DFT results

SrIn₂O₄ (strontium indium oxide) in Ama2, No. 40, -0.75% biaxial strain in the (001) plane / r²SCAN / calculated band gap: 1.77 eV [observed: unstrained SrIn2O4 (orthorhombic, Pnma): band gap = 3.67 eV (powder, diffuse reflectance)]
anosovite-type tritantalum pentanitride, -1.5% uniaxial strain along [001] / PET-OMat-S (machine-learned potential) / energy difference ΔE with respect to the unstrained lattice: 2.948 meV/atom / tension-positive uniaxial stress: -4.843 GPa
Ni₅AlAs in P4/mmm, No. 123 / PET-OMat-S (machine-learned potential) / C44: 106.0 GPa / Poisson's ratio from the Hill-averaged bulk and shear moduli: 0.311 / polycrystalline longitudinal sound velocity: 5.924 km/s / polycrystalline transverse sound velocity: 3.103 km/s / θD from the mean sound velocity: 449.4 K
Co4Ni3 in I4/mmm / r²SCAN / density of states N(E) averaged over approximately EF ± 0.2 eV: 0.869 states/eV per atom / spin polarisation near the Fermi level: -66.98 % / maximum site-projected spin moment: 1.892 μB
In₂CrO₆ in I4̄2m, No. 121 / r²SCAN / calculated band gap: 2.05 eV
Mn₆O in P3̄1m, No. 162, -0.75% uniaxial strain along [11-20] / CHGNet 0.3.0 (machine-learned potential) (remark: doubtful: it relaxed to a cell whose proportions differ from the given one's by over 8%) / energy difference ΔE with respect to the unstrained lattice: 0.247 meV/atom / tension-positive uniaxial stress: -1.176 GPa
CdClI in P2₁/m, No. 11, +1.2% uniaxial strain along [001] / r2SCAN+D3(BJ) / calculated band gap: 2.87 eV
ZnTa₂O₆ (zinc tantalate) in C2, No. 5, -1.2% biaxial strain in the (001) plane / r²SCAN / energy difference ΔE with respect to the unstrained lattice: 3.116 meV/atom / average in-plane stress (tensile positive): -3.071 GPa